{"compound": "delta-Al3Pd2", "method": "HSE03+SOC", "electronic DOS in a window of about ±0.4 eV centered on the Fermi energy [states/eV per atom]": 0.219}
{"compound": "fluorite-type CoSi2", "system": "Sb atom occupying a Co lattice site (Sb_{Co}), 1/8 substitution", "method": "OFR2", "electronic DOS in a window of about ±0.4 eV centered on the Fermi energy [states/eV per atom]": 0.231}
{"compound": "LiH2AsOF6", "space_group": "Imma", "system": "neutral H monovacancy (V_{H}), 44 atoms per supercell, pure elements as reference", "method": "PBEsol", "formation enthalpy [eV]": 3.6}
{"compound": "ordered Cd0.625Zn0.375S0.875Te0.125", "space_group": "Cm", "system": "neutral Cd monovacancy (V_{Cd}) (site 2 of 3), 32 atoms per supercell, pure elements as reference", "method": "PBEsol", "remark": "doubtful", "formation enthalpy [eV]": 3.1}
{"compound": "L21 AlCo2Nb", "method": "HSE12s", "calculated E_g [eV]": 0.0}
{"compound": "YAgSe2", "space_group": "P-3m1", "system": "(11-20) surface, 16.1 Å film", "method": "mBEEF", "remark": "doubtful: it includes the strain energy of another functional's geometry", "surface energy per unit area [J m-2]": 0.5}
{"compound": "SnTi2TaSe8", "space_group": "P3m1", "system": "Bi atom occupying a Ti lattice site (Bi_{Ti}) (site 2 of 2), 16.7% Bi substitution", "method": "r²SCAN+D3(BJ)", "a [Å]": 3.656, "c-axis lattice parameter [Å]": 24.54, "average bond length at the dopant site (6 nearest neighbors) [Å]": 2.836, "relative change in mean atomic volume [%]": 2.779}
{"compound": "monoclinic FeAsO4", "system": "Ti atom occupying a Fe lattice site (Ti_{Fe}), 1/8 substitution", "method": "r²SCAN", "remark": "not the ground state", "total spin magnetic moment of the cell [μB]": 34, "maximum atom-resolved spin moment [μB]": 3.953}
{"compound": "Al2GaN3", "space_group": "I-4m2", "method": "r²SCAN", "calculated largest eigenvalue gap in the neighborhood of the Fermi level [eV]": 3.781, "calculated gap between the highest occupied and lowest unoccupied levels [eV]": 3.781, "experimental value": "Al2GaN3 (alloy, P63mc): band gap 4.87 eV (film, optical transmittance and reflectance)"}
{"compound": "Sn2GeSi9", "space_group": "Pmm2", "system": "neutral Ge monovacancy (V_{Ge}), 48 atoms per supercell, pure elements as reference", "method": "PBEsol", "remark": "doubtful: a label or description may not fit the structure that was computed", "formation enthalpy [eV]": 1.3}
{"compound": "AlTi4CN2", "space_group": "P63/mmc", "method": "mTASK", "electronic DOS in a window of about ±0.4 eV centered on the Fermi energy [states/eV per atom]": 0.348}
{"compound": "In2Pt8Ni3Fe3", "space_group": "Fmm2", "method": "OFR2", "electronic DOS in a window of about ±0.4 eV centered on the Fermi energy [states/eV per atom]": 0.689, "electron spin polarization in an energy window around E_F [%]": -40.42, "maximum atom-resolved spin moment [μB]": 3.191}
{"compound": "eulytine (Bi4Si3O12)", "system": "Cu atom occupying a Bi lattice site (Cu_{Bi}), 1/8 substitution", "method": "r²SCAN+rVV10", "total spin magnetic moment of the cell [μB]": 2, "maximum atom-resolved spin moment [μB]": 0.943}
{"compound": "SrBaPBr", "space_group": "R3m", "method": "PBEsol", "remark": "doubtful", "hole effective mass (harmonic mean over directions) [m_0]": 1.424}
{"compound": "In3Pd4", "space_group": "R-3", "system": "Zn atom occupying an In lattice site (Zn_{In}), 1/12 substitution", "method": "r²SCAN+rVV10", "remark": "doubtful: it includes the strain energy of another functional's geometry", "substitution energy E_sub [eV]": 0.2}
{"compound": "Nb3Rh", "space_group": "P4/mmm", "system": "Ti substituting for Nb (next to 8 Nb), 1 in 24", "method": "r²SCAN+SOC", "electronic DOS in a window of about ±0.4 eV centered on the Fermi energy [states/eV per atom]": 0.877}
{"compound": "MgHfZn", "system": "(100) film, about 8 Å thick, with In for the outermost Mg", "method": "v2-sregTM", "electronic DOS in a window of about ±0.2 eV centered on the Fermi energy [states/eV per atom]": 0.751}
{"compound": "VWS3Se", "space_group": "Imm2", "system": "neutral W monovacancy (v_{W}), 24 atoms per supercell, pure elements as reference", "method": "r²SCAN", "remark": "doubtful: it includes the strain energy of another functional's geometry", "formation enthalpy [eV]": 6.1}
{"compound": "GdTe3", "space_group": "Cmcm", "system": "sheet, 2 layers", "method": "HSE03", "remark": "doubtful: this k-mesh is coarse for a metal", "electron work function [eV]": 5.1}
{"compound": "Ni3Al", "space_group": "P63/mmc", "system": "neutral Ni vacancy, 24-atom cell", "method": "LDA", "remark": "doubtful", "total spin magnetic moment of the cell [μB]": 2.232}
{"compound": "LaSrAsS", "space_group": "R3m", "method": "PBEsol", "elastic constant C13 [GPa]": 39.38, "elastic constant C33 [GPa]": 87.96, "elastic constant C44 [GPa]": 44.68, "isotropic Poisson ratio (VRH)": 0.242, "polycrystalline longitudinal sound velocity [km/s]": 4.637, "aggregate shear-wave velocity V_S [km/s]": 2.705}
{"compound": "Co2B", "space_group": "I4/mcm", "system": "Be atom occupying a Co lattice site (Be_{Co}), 1/16 substitution", "method": "PBEsol+DMFT", "largest screened d-shell local moment in the paramagnetic phase [μB]": 0.453, "largest instantaneous d-electron local moment [μB]": 1.492}
{"compound": "Li2SiO3", "space_group": "Cmc21", "system": "(110) slab, d_slab = 4.7 Å", "method": "PBEsol", "ionization potential [eV]": 5.7}
{"compound": "CaMn4Ge6", "space_group": "I-42m", "method": "r²SCAN", "remark": "doubtful", "elastic constant C11 [GPa]": 148.4, "elastic constant C12 [GPa]": 23.28, "elastic constant C13 [GPa]": 47.53, "elastic constant C33 [GPa]": 207.4, "elastic constant C44 [GPa]": 44.99}